First-principles data

crystal	space group	case	method	remark	result	measured
GeSe3	P21/m	-1.6% biaxial strain in the (001) plane	rev-vdW-DF2	-	volume per atom 24 Å^3/atom	-
carbon bisulfide	P42/mnm	-	rVV10	-	volume per atom 25 Å^3/atom	-
monoclinic benzene (C6H6)	P21/c	-1.5% biaxial strain in the (001) plane	HSE06+D3	-	lattice parameter a 5.549 Å; cell length b 5.479 Å; c 7.953 Å; density ρ 1.149 g cm⁻³; mean nearest-neighbor separation 1.083 Å; smallest first-neighbour distance of carbon 1.083 Å	-
W2Se3I2Br2	P1	-	rev-vdW-DF2	-	formation energy per atom -0.2 eV/atom	-
Ti3Ir	Fm-3m	-	r²SCAN	not the ground state	DOS near EF (about ±0.2 eV) 0.661 states/eV per atom; ⟨vF⟩ 2.505 10⁵ m/s; spin polarisation of the electronic states near the Fermi level -31.88 %; G_VRH 80.62 GPa; E_VRH 208.3 GPa; maximum spin magnetic moment on a single atom 1.490 μ_B	-
AgAlO2	Pna21	-	HSE06	-	lattice parameter a 5.449 Å; cell length b 6.977 Å; c 5.406 Å; density ρ 5.392 g cm⁻³; mean nearest-neighbor separation 1.910 Å	a = 5.431, b = 6.98, c = 5.375 Å (diffraction, on the paper's own axes)
CuO2	I41/amd	-	rev-vdW-DF2	-	volume per atom 11 Å^3/atom	CuO2 (Fmmm): volume = 18.93 Å³/atom (diffraction)
C6H6N2O2Te	P-1	at 0.5 GPa	DSH	-	calculated electronic band gap 4.1 eV	-
C20H16Br2	P-1	at 4.5 GPa	HSE06+D3	-	d_max from H to its first coordination shell 1.082 Å; relative volume change -19.52 %	-
Cd2Sn3ZnO6	P4mm	-	r²SCAN+rVV10	-	direction-averaged hole mass mh (harmonic mean) 0.575 m0	-
C6H3Cl2NO2	P21/m	-	GW (G0W0 from r²SCAN)	-	calculated lowest direct band-gap energy E_dir 5.407 eV	-
C4H4GaI3N2	P-1	+1.6% biaxial strain in the (001) plane	r²SCAN+D3(BJ)	doubtful	CBM effective mass 4.64 m0	-
Sr4PBr5	C2/m	-	GGA-PBEsol	-	polycrystalline transverse sound velocity 1.662 km s⁻¹; Debye temperature (elastic) 168.6 K	-
Fe6CN2	P-31m	at 15 GPa	SevenNet-0 (machine-learned potential)	-	volume per atom 9 Å^3/atom	-
ordered AgIn0.5Ga0.5S2	P-3m1	-	HSE06	-	formation energy per atom -0.5 eV/atom	-
plutonium dodecaboride	Fm-3m	+3% uniaxial strain along [001]	HSE12s	-	DOS near EF (about ±0.4 eV) 0.084 states/eV per atom; spin polarisation of the electronic states near the Fermi level 7.46 %; maximum spin magnetic moment on a single atom 4.488 μ_B	-